formula & symmetry & case & experimental value & functional & remark & calculated E$_{g}$^dir [eV] \\
\hline
α-manganese(II) telluride & P6$_{3}$/mmc & - & smallest direct gap 1.3 eV (NiAs type, approximate) & GGA-PBE & - & 0.696 \\
ScAlGa$_{2}$N$_{4}$ & Pm & - & - & GGA-PBEsol & - & 2.783 \\
GaAlPSb & R3m & +2% biaxial strain parallel to (0001) & - & B3LYP & - & 1.253 \\
CdZnSSe & Pmm2 & - & Cd0.5Zn0.5S0.5Se0.5 (wurtzite, P63mc): band gap 2.43 eV (film, 300 K, optical transmission) & HSEsol & - & 1.795 \\
W$_{4}$Se$_{7}$Te & Pm & +1.6% biaxial strain parallel to (001) & - & HSE06@PBE & - & 1.470 \\
WMoSe4 & - & sheet, +3% biaxial strain in its plane & - & PBE0@PBE & - & 2.313 \\
cubic perovskite PbSnO3 & Pm-3m & at 9 GPa & PbSnO3 (Fd-3m) at ambient pressure: band gap 2.8 eV (powder, UV-vis diffuse reflectance) & GW (G0W0@PBE) & - & 4.198 \\
InS (indium monosulfide) & - & sheet, -1.2% uniaxial strain along the shortest lattice vector & - & HSE06 hybrid DFT & - & 3.032 \\
SiGe & Cm & under +1.5% shear between [010] and [001] & - & HSE06@PBE & - & 1.446 \\
Cd$_{5}$HgS$_{5}$Se & P3m1 & at 0.5 GPa & - & PW91 & - & 0.433 \\
MgSiN2 & P3m1 & +1.5% biaxial strain in the (0001) plane, other dimensions held & MgSiN2 (Pna21): smallest direct gap 6.35 eV (film, optical transmittance) & GW (G0W0@PBE) & - & 2.532 \\
InSb (indium(III) antimonide) & - & - & band gap 0.17 eV (sphalerite, 300 K, direct) & HSE06 hybrid DFT & doubtful: the gap is so narrow that the bands may be crossed or inverted & 0.119 \\
MoS2 & - & sheet & - & GGA-PBEsol & - & 1.814 \\
SiGe3 & P-4m2 & - & - & PBEsol+SOC & doubtful: the gap is so narrow that the bands may be crossed or inverted & 0.489 \\
CdMg$_{2}$ZnO$_{4}$ & Amm2 & - & - & HSE06@PBE & - & 3.029 \\
Ba2ZrSnO6 & P4/mmm & +1% biaxial strain in the (001) plane & unstrained BaZr0.5Sn0.5O3 (alloy, Pm-3m): band gap 4.2 eV (UV-vis diffuse reflectance at room temperature) & HSE06@PBE & - & 4.189 \\
MgSn$_{3}$O$_{4}$ & - & sheet & - & LAK & - & 2.754 \\
AgAuS & Fddd & -2.4% biaxial strain parallel to (001) & - & GGA-PBE & - & 1.315 \\
cubic LAO & - & -1.2% biaxial strain parallel to (111) & unstrained LaAlO3 (perovskite, R-3c): band gap 5.6 eV & GGA-PBEsol & - & 3.474 \\
GeSiO$_{4}$ & Pc & -1.5% biaxial strain parallel to (001) & - & revPBE+D3(BJ) & - & 5.001 \\
YNbO$_{4}$ (yttrium niobate) & P2/c & - & YNbO4 (C2/c): band gap 4.1 eV & GGA-PBEsol & - & 3.715 \\
CaInNH2 & P-6m2 & - & - & LDA (VWN) & - & 0.579 \\
CdTe (cadmium telluride) & - & - & band gap 1.44 eV (β, 300 K) & GW (G0W0@PBE) & - & 1.505 \\
HfZr$_{3}$O$_{8}$ & Pmm2 & - & - & r2SCAN0 & - & 7.028 \\
TlGaSTe & Pm & - & - & HSE06@PBE & - & 0.843 \\
Pb$_{2}$ZrSnO$_{6}$ & I4/m & at 8 GPa & - & HSE06@PBE & - & 3.434 \\
CdZnSc$_{4}$O$_{8}$ & F-43m & - & - & WC & - & 3.031 \\
Ba$_{4}$Zr$_{3}$TiO$_{12}$ & P4/mmm & - & - & PBE0 & - & 4.211 \\
Ba$_{2}$SnTiO$_{6}$ & P4/mmm & -1.6% biaxial strain parallel to (001) & - & r2SCAN meta-GGA & - & 3.322 \\
Cd6S5Se & Cm & +2% biaxial strain in the (001) plane & - & HSE06@PBE & - & 1.840 \\
In$_{2}$GaAlO$_{6}$ & R3 & +1.2% biaxial strain parallel to (0001) & - & HSE06@PBE & - & 3.809 \\
HfSnC$_{2}$O$_{8}$ & I-4m2 & at 1.5 GPa & - & GGA-PBE & - & 3.357 \\